Computed values

Experiment gives Al0.75Ga0.25N (alloy, wurtzite, P63mc) a band gap of 5.25 eV (film, 300 K, deep-UV photoluminescence). Within HSE06, Al3GaN4 in Cm is found to have a calculated band gap of 4.91 eV.

When Sn3PO4F3 (R3) is measured, the band gap is 4.31 eV (powder, 295 K, diffuse reflectance). Within HSE06, rhombohedral Sn3PO4F3 in R3, rhombohedral is found to have a calculated band gap of 4.88 eV.

GaAl5N6 in P3m1 (-1% uniaxial strain along [0001]) was studied in DD-RSH-CAM, where its calculated band gap equals 4.99 eV.

Within HSE12, Hf2RuPd in Fm-3m is found to have a calculated band gap of 0.00 eV.

Within vdW-DF-cx, tetragonal Al5PSb4 in I-4, tetragonal is found to have a calculated band gap of 1.24 eV.

rhombohedral Sc2InAlN4 in R-3m, rhombohedral was studied in HSE03, where its calculated band gap equals 2.34 eV.

PbSe2 in Pa-3 (on the lattice of PbS2) was studied in PBEsol, where its calculated band gap equals 0.00 eV.

Within HSE06, rhombohedral ZnMnF6 in R-3, rhombohedral is found to have a calculated band gap of 4.86 eV.

In experiments on unstrained V3Ga (β, Cr3Si type, Pm-3n), the band gap is 0 eV (a metal, no gap). A15 vanadium-gallium in Pm-3n, cubic (+3% biaxial strain in the (001) plane) was studied in optPBE-vdW, where its calculated band gap equals 0.00 eV.

Within HSE12, cubic Ca3PbF8 in Pm-3m, cubic is found to have a calculated band gap of 6.88 eV.

VTiSi2C4 in P3m1 was studied in HSE06, where its calculated band gap equals 0.00 eV.

Pt2CuZn5 in I4/mmm was studied in vdW-DF-cx, where its calculated band gap equals 0.00 eV.

Within GLLB-SC, BaGeF6 in R-3m (on the lattice of BaSiF6) is found to have a calculated band gap of 10.36 eV.

tetragonal TaAsO5 in P4/nmm, tetragonal was studied in PBEsol (remark: doubtful: two programs disagree under PBEsol), where its calculated band gap equals 3.60 eV.

Within HSEsol, orthorhombic CaYSi2 in Amm2, orthorhombic is found to have a calculated band gap of 0.00 eV.

monoclinic K3TlIn2I6 in Cm, monoclinic was studied in DD-r2SCANH, where its calculated band gap equals 4.06 eV.

Within DD-r2SCANH, monoclinic TaNb3N4O4 in Cm, monoclinic is found to have a calculated band gap of 2.96 eV.

Within r2SCAN, tetragonal AgLa2Y in I-4m2, tetragonal (on the lattice of MgLa2Y) is found to have a calculated band gap of 0.00 eV.

Within HSE06, monoclinic GaB3Sb2As2 in Cm, monoclinic (+2% uniaxial strain along [010]) is found to have a calculated band gap of 0.51 eV.

As measured, ZrAl3 (tetragonal, I4/mmm) at ambient pressure has a band gap of 0 eV (a metal, no gap). L12 zirconium trialuminide (at 3 GPa) was studied in HISS, where its calculated band gap equals 0.00 eV.

Within HSEsol, TaNbCu3Al3 in P4mm (-3% biaxial strain in the (001) plane) is found to have a calculated band gap of 0.00 eV.

As measured, unstrained ZnO (adamantine, P63mc) has a band gap of 3.3 eV (300 K). Within HSE06, wurtzite ZnO in P63mc (-1% uniaxial strain along [1-100]) is found to have a calculated band gap of 2.34 eV.

trigonal TaSnSSe3 in P3m1, trigonal (+4.5% shear strain between [11-20] and [1-100]) was studied in BEEF-vdW, where its calculated band gap equals 0.00 eV.

Ba2P in Pnnm was studied in HSE06, where its calculated band gap equals 0.00 eV.